Task: estimate the r2SCAN+rVV10 result for Cd2SnBr6 (space group C2/m).
Answer: theoretical least direct gap with spin-orbit coupling 2.98 eV

Task: estimate the r2SCAN+rVV10 result for K2Tl2Se2S (space group C2/m).
Answer: theoretical least direct gap with spin-orbit coupling 0.40 eV

Q: What does r2SCAN+rVV10 give for Sn2Se3S (space group R-3m)?
A: The theoretical least direct gap with spin-orbit coupling is 0.63 eV.

Task: estimate the r2SCAN result for sillenite Bi12GeO20.
Answer: theoretical least direct gap with spin-orbit coupling 2.84 eV

Task: estimate the r2SCAN result for IrAs3 (space group Im-3).
Answer: theoretical least direct gap with spin-orbit coupling 0.42 eV

Task: estimate the r2SCAN+rVV10 result for 1T-PtS2.
Answer: theoretical least direct gap with spin-orbit coupling 1.08 eV

Q: What does r2SCAN+rVV10 give for SrPb2P2 (space group R-3m)?
A: The theoretical least direct gap with spin-orbit coupling is 0.06 eV.

Q: What does r2SCAN+rVV10 give for vacancy-ordered double perovskite Cs2PtBr6?
A: The theoretical least direct gap with spin-orbit coupling is 1.47 eV.
As measured, it has an optical gap of 1.88 eV (powder).

Task: estimate the r2SCAN+rVV10 result for RbH2I (space group Pmmn).
Answer: theoretical least direct gap with spin-orbit coupling 4.68 eV

Q: What does r2SCAN+rVV10 give for Ag2CdSnS4 (space group I-42m)?
A: The theoretical least direct gap with spin-orbit coupling is 0.58 eV.